Ge3Si3N8 in #5 / PET-MAD-S 1.6+D3(BJ) (machine-learned potential) / elastic Debye temperature: 804.0 K
alpha-stannous oxide in #129, uniaxially strained by -1.2% along [110] / r2SCAN+D3(BJ) / theoretical band gap: 0.00 eV [expt.: unstrained SnO (P4/nmm): band gap = 0.7 eV (indirect, approximate)]
Zn3ScInSe6 in #146 / SevenNet-0 (machine-learned potential) / elastic constant C44: 13.66 GPa / Poisson's ratio (Hill average): 0.302 / longitudinal speed of sound in a polycrystal: 3.291 km/s / transverse speed of sound in a polycrystal: 1.754 km/s / elastic Debye temperature: 195.2 K
SnGe11 in C222 / GFN1-xTB (tight binding) / density of states within about 0.4 eV of the Fermi level: 0.064 states/eV per atom / shear modulus (Hill average): 32.70 GPa / Young's modulus (Hill average): 84.84 GPa / Poisson's ratio (Hill average): 0.297 / Vickers hardness (empirical estimate): 4.938 GPa / longitudinal speed of sound in a polycrystal: 4.712 km/s
C10H10Fe in P21/c, at 1 GPa / evGW0@r2SCAN / theoretical band gap: 5.19 eV
YSeF (yttrium fluoroselenide) in #194, at the lattice parameters of YSF / GGA-PBEsol / theoretical smallest direct gap: 2.716 eV
C2H6Zn in #14 / evGW@r2SCAN / theoretical band gap: 7.59 eV
monoclinic gallium sesquisulfide / LDA / theoretical band gap: 1.72 eV [expt.: band gap = 3.2 eV]
MgAgAlSe3 in Cm, -2% uniaxial strain along [010] / MS0 / mean electron effective mass: 0.19 electron masses
Ta3Cr5 in Cmmm / vdW-DF2 / density of states within about 0.2 eV of the Fermi level: 0.686 states/eV per atom
Ge2SeTe in #31 / rev-vdW-DF2 / theoretical band gap: 0.24 eV
In5Ga3Se7S in #156, (0001) in-plane biaxial strain of +2.4% / HSE06+D3 / strain normal to the (0001) plane: -1.226 %
C4H5NO3 in #19, under 3 GPa pressure / HSE06+D3 / volume: 8.0 Å³ per atom [expt.: C4H5NO3 (P212121) at ambient pressure: volume = 9.41 Å³/atom (133 K, diffraction)]
In2S2Te in R3m / rev-vdW-DF2 / density of states within about 0.2 eV of the Fermi level: 0.281 states/eV per atom / shear modulus (Hill average): 12.01 GPa / Young's modulus (Hill average): 32.26 GPa / elastic constant C11: 65.82 GPa / elastic constant C12: 39.93 GPa / elastic constant C13: 20.04 GPa
MAX-phase Mo2GaC / GGA-PBEsol / volume: 13.0 Å³ per atom
Cu2SnGeO6 in Pmm2 / PBEsol+D3(BJ) / density of states within about 0.2 eV of the Fermi level: 0.470 states/eV per atom